Computed values

| compound | space group | case | theory | remark | result | experiment |
|---|---|---|---|---|---|---|
| Mn4O9P2 | P2_1/c, No. 14 | - | derived from the RPA on the spins' coupling (on r2SCAN+U's orbitals) | - | lead of the best antiparallel order over parallel spins by the RPA 31 meV per magnetic atom | - |
| Pt4Si(001) surface | Pbcm, No. 57 | - | DFT (r2SCAN) | - | surface energy 1.29 J/m² | - |
| Ca3AsBr3 | Pm-3m, No. 221 | - | hybrid DFT (HSE06) | - | calculated band gap 2.53 eV | - |
| SnTiSb(011) surface | Fddd, No. 70 | - | DFT (PBEsol) | - | work function 4.24 eV | - |
| Dy3S4 | I-43d, No. 220 | - | DFT (r2SCAN) | - | formation energy -2.29 eV per atom | - |
| HfMo2 | Fd-3m | - | DFT (r2SCAN) | - | shear modulus 71 GPa; Young's modulus 192 GPa | - |
| β-tungsten monoboride(010) surface | Cmcm, No. 63 | - | DFT (r2SCAN) | - | surface energy 2.61 J/m² | - |
| BaFe2O4 | Cmc21 | - | hybrid DFT (HSE06) | - | volume 15.6 Å³ per atom | volume 15.40 Å³/atom (diffraction) |
| Ga3K2 | I4/mmm, No. 139 | - | hybrid DFT (HSE06) | - | calculated band gap 0.71 eV | - |
| Nb4SrO6 | P4/mmm, No. 123 | - | r2SCAN+DMFT at 600 K | - | magnetic ions' share of the states at the poorer edge of the gap by DMFT, taken as 0 if there is no gap or a wide band sets it 0.00 % | - |
| L10 iron palladium | - | - | DFT (r2SCAN) | - | formation energy -0.12 eV per atom | - |
| VMg5O6 | C2/m, No. 12 | - | hybrid DFT (HSE06) | - | calculated band gap 3.24 eV | - |
| Mn2VO7P | Cm, No. 8 | - | r2SCAN+U | - | bulk modulus 93 GPa | - |
| GaCoMg(011) surface | Imma, No. 74 | - | DFT (PBEsol) | - | work function 3.34 eV | - |
| Ga4NiSm | Cmcm, No. 63 | - | DFT (PBEsol) | - | density 8.00 g/cm³; energy above competing phases -16 meV/atom; states at Fermi level 0.34 per eV per atom | - |
| GdPdZn | P-62m | - | DFT (r2SCAN) | the magnetic order is undecided | magnetic moment 0.00 μB per atom | - |
| ScCuBa2O4 | P4/mmm, No. 123 | - | DFT (r2SCAN) | - | shear modulus 39 GPa; Young's modulus 103 GPa | - |
| Nb8Ni2O15(10-2) surface | C2/c, No. 15 | - | DFT (r2SCAN) | - | surface energy 1.12 J/m² | - |
| In2O5P | P-1, No. 2 | - | DFT (r2SCAN) | - | volume 12.5 Å³ per atom | volume 12.28 Å³/atom (diffraction) |
| Al8Pd4Y | I4/mmm, No. 139 | - | DFT (r2SCAN) | - | volume 16.0 Å³ per atom | - |
| Sn7Co3 | Im-3m, No. 229 | - | DFT (r2SCAN) | - | bulk modulus 104 GPa | - |
| Cd5Au2Ca | Immm, No. 71 | - | DFT (PBEsol) | - | shear modulus 17 GPa; Young's modulus 48 GPa | - |
| SnRb2O2 | P-1, No. 2 | - | an optimally tuned hybrid (PBE-based) | - | tuned share of exact exchange at short range 35.5 %; spread of the Wannier function that it's tuned on 5.11 Å² | - |
| CaNaCl3 | R-3, No. 148 | - | r2SCAN+rVV10 | - | formation energy -2.53 eV per atom | - |
| Fe2Pt | I41/amd | (118) surface | DFT (r2SCAN) | - | surface energy 2.03 J/m² | - |
| Co4Nb4Si7 | I4/mmm, No. 139 | - | DFT (r2SCAN) | - | formation energy -0.64 eV per atom | - |
| MnCdS2(11-20) surface | P3m1, No. 156 | - | DFT (r2SCAN) | - | surface energy 0.48 J/m² | - |
| thorium monosilicide(211) surface | Pnma, No. 62 | - | DFT (PBEsol) | - | work function 3.27 eV | - |
| Sc2RuAu | Fm-3m | (311) surface | DFT (r2SCAN) | - | surface energy 1.69 J/m² | - |
| CaV2O10P2 | Fdd2, No. 43 | - | r2SCAN+U | - | bulk modulus 124 GPa | - |
| potassium chromium disulfide | R-3m, No. 166 | - | r2SCAN+rVV10 | - | shear modulus 41 GPa; Young's modulus 101 GPa | - |
| BaNa6I8 | Fm-3m, No. 225 | - | r2SCAN+rVV10 | - | bulk modulus 16 GPa | - |